{"compound": "LuGeNO2", "space_group": "Imma", "method": "r2SCAN", "calculated E_g^dir [eV]": 2.057}
{"compound": "InB4NAs4", "space_group": "R3m", "method": "HSE06", "calculated E_g^dir [eV]": 1.004}
{"compound": "K2Sn2PSb", "space_group": "P3m1", "method": "HSE12", "calculated E_g^dir [eV]": 0.830}
{"compound": "Li3TaO4", "space_group": "C2/m", "method": "r2SCAN", "calculated E_g^dir [eV]": 3.160, "observed": "Li3TaO4 (alloy, Fm-3m): smallest direct gap = 4.95 eV (diffuse reflectance)"}
{"compound": "LiLu2AuO2Te2", "space_group": "P-4m2", "method": "LDA", "calculated E_g^dir [eV]": 1.094}
{"compound": "RbHS", "space_group": "Cmcm", "system": "-2% biaxial strain in the (001) plane", "method": "HSE06", "calculated E_g^dir [eV]": 4.190}
{"compound": "Ti2HgCl4", "space_group": "C2/m", "system": "at 0.5 GPa", "method": "HSE06+D3(BJ)", "calculated E_g^dir [eV]": 0.910}
{"compound": "Cd2Mg3S3Se2", "space_group": "R3m", "method": "MS0", "calculated E_g^dir [eV]": 2.093}
{"compound": "Sr3Ti2ZrO9", "space_group": "P-3m1", "system": "-1.2% biaxial strain parallel to (0001)", "method": "evGW@r2SCAN", "calculated E_g^dir [eV]": 5.076}
{"compound": "K3RbGe2As4", "space_group": "Cm", "system": "uniaxial strain ε = +2% along [100]", "method": "HSE06", "calculated E_g^dir [eV]": 1.811}
{"compound": "In4PAsSb2", "space_group": "Pmm2", "system": "-0.5% biaxial strain parallel to (001)", "method": "HSE03", "calculated E_g^dir [eV]": 0.181}
{"compound": "CsYHgBr6", "space_group": "P312", "method": "HSE06", "calculated E_g^dir [eV]": 3.380}
{"compound": "RbHgScF6", "space_group": "P312", "method": "DD-r2SCANH+SOC", "calculated E_g^dir [eV]": 8.729}
{"compound": "dibarium stannate", "space_group": "Pbam", "method": "HSE12", "calculated E_g^dir [eV]": 4.520, "hole effective mass (harmonic mean over directions) [m_0]": 1.766, "G_VRH [GPa]": 40.54, "Young's modulus E in the Hill approximation [GPa]": 107.6, "Voigt-Reuss-Hill Poisson ratio ν_VRH": 0.327, "longitudinal sound velocity v_l (polycrystalline) [km s⁻¹]": 4.917}
{"compound": "BeNaAgSiSe4", "space_group": "I-4", "system": "uniaxial ε_[110] = -2.4%, ε_⊥ = 0", "method": "RS-DDH", "calculated E_g^dir [eV]": 2.938}
{"compound": "Ge2SiN4", "space_group": "Fd-3m", "system": "+3% biaxial strain parallel to (111)", "method": "DD-RSH-CAM", "calculated E_g^dir [eV]": 3.083}
{"compound": "wolframite-type ScNbO4", "space_group": "P2/c", "method": "HSE06", "calculated E_g^dir [eV]": 5.168, "observed": "band gap = 4.8 eV (monoclinic wolframite-type, powder, UV-vis diffuse reflectance)"}
{"compound": "AlSiS", "space_group": "R-3m", "method": "HSE06", "calculated E_g^dir [eV]": 2.191}
{"compound": "Sr3GeO5", "space_group": "P-43m", "method": "HSE06", "calculated E_g^dir [eV]": 3.858}
{"compound": "SrGaH5", "space_group": "F-43m", "system": "at the lattice parameters of BaGaH5", "method": "LDA", "calculated E_g^dir [eV]": 2.427}
{"compound": "GeSi4C5", "space_group": "I-4m2", "method": "HSE06", "calculated E_g^dir [eV]": 2.486}
{"compound": "CsRbGeBr4", "space_group": "I4mm", "method": "HSE06", "calculated E_g^dir [eV]": 1.714}
{"compound": "LuNbS4", "space_group": "P2/c", "method": "sX-LDA", "calculated E_g^dir [eV]": 1.252}
{"compound": "ZnAlAsS", "space_group": "R3m", "method": "MGGAC", "calculated E_g^dir [eV]": 2.493}
{"compound": "B8 magnesium telluride", "system": "+0.5% biaxial strain parallel to (0001)", "method": "evGW0@r2SCAN", "calculated E_g^dir [eV]": 3.236, "observed": "unstrained MgTe (F-43m): band gap = 3.6 eV"}
{"compound": "Sc2In3N5", "space_group": "Imm2", "method": "r2SCAN+SOC", "calculated E_g^dir [eV]": 1.327}
{"compound": "Li2PtS2", "space_group": "Cmc21", "method": "HSE06", "calculated E_g^dir [eV]": 2.699}
{"compound": "AlBP2", "space_group": "Pmn21", "method": "HSE06", "calculated E_g^dir [eV]": 1.372}
{"compound": "RbK2TlBr4", "space_group": "P2/m", "system": "+2.4% biaxial strain in the (001) plane", "method": "HSE06", "calculated E_g^dir [eV]": 4.693}
{"compound": "Hf2ZrSnSe8", "space_group": "P3m1", "system": "[11-20], [0001] shear strain component = +2.4%", "method": "HLE16", "calculated E_g^dir [eV]": 1.273}
{"compound": "InAlPSb", "space_group": "Pmm2", "system": "-3% biaxial strain in the (001) plane", "method": "HSE06", "calculated E_g^dir [eV]": 0.832}
{"compound": "SnGeSi2O8", "space_group": "P2/m", "method": "r2SCAN", "calculated E_g^dir [eV]": 3.402}